At the HSE06 level, Ti3Mo3Ge2Si [P-62m] (-2% uniaxial strain along [0001]) (remark: without LO-TO splitting) shows an ω_max(Γ) of 456 cm-1.
At the GGA-PBEsol level, MoPt2Zn [P4/mmm] (at the lattice parameters of MoRh2Zn) (remark: without LO-TO splitting) shows an ω_max(Γ) of 256 cm-1.
According to r²SCAN, LiLa2AuO2Te2 [P-4m2] (under biaxial strain of -0.75% in the (001) plane) (remark: without LO-TO splitting) has an ω_max(Γ) of 414 cm-1.
At the MACE-MPA-0 (machine-learned potential) level, NbVCo2Sb2 [P-4m2] (remark: without LO-TO splitting) shows an ω_max(Γ) of 223 cm-1.
According to PET-OMAD-S (machine-learned potential), Ag3Cu [Pmm2] (remark: without LO-TO splitting) has an ω_max(Γ) of 199 cm-1.
At the PET-OMAD-S (machine-learned potential) level, TaW [Fd-3m] (remark: without LO-TO splitting) shows an ω_max(Γ) of 202 cm-1.
According to GGA-PBEsol, Mn3Pt [P63/mmc] (remark: without LO-TO splitting) has an ω_max(Γ) of 318 cm-1.
According to SOGGA11, ScZr3N [Pm-3m] (remark: without LO-TO splitting) has an ω_max(Γ) of 449 cm-1.
At the EAM (force field) level, TaAu5 [C2/m] (+1.5% biaxial strain in the (001) plane) (remark: doubtful: it relaxed to a cell whose proportions differ from the given one's by over 8%; without LO-TO splitting) shows an ω_max(Γ) of 124 cm-1.
According to optPBE-vdW, Ti2VRh [P4/mmm] (remark: without LO-TO splitting) has an ω_max(Γ) of 289 cm-1.
At the rVV10 level, TaWV2S8 [Pmm2] (under biaxial strain of +0.8% in the (010) plane) (remark: without LO-TO splitting) shows an ω_max(Γ) of 387 cm-1.
At the MACE-MPA-0 (machine-learned potential) level, Ca5VO6 [C2/m] (under uniaxial strain of +1% in the [010] direction) (remark: not the ground state; without LO-TO splitting) shows an ω_max(Γ) of 432 cm-1.
According to r²SCAN, MgZn5S4Te2 [P3m1] (remark: without LO-TO splitting) has an ω_max(Γ) of 343 cm-1.
According to GGA-PBEsol, orthorhombic perovskite yttrium indium oxide (under +0.75% shear between [001] and [010]) (remark: without LO-TO splitting) has an ω_max(Γ) of 613 cm-1. Experiment gives unstrained YInO3 (P63cm) a highest zone-centre phonon of 611 cm⁻¹ (powder, 295 K, Raman).
According to HSE06, dimolybdenum carbide [R-3m] (remark: without LO-TO splitting) has an ω_max(Γ) of 664 cm-1.
At the GGA-PBEsol level, V2GeSi3 [Amm2] (remark: without LO-TO splitting) shows an ω_max(Γ) of 382 cm-1.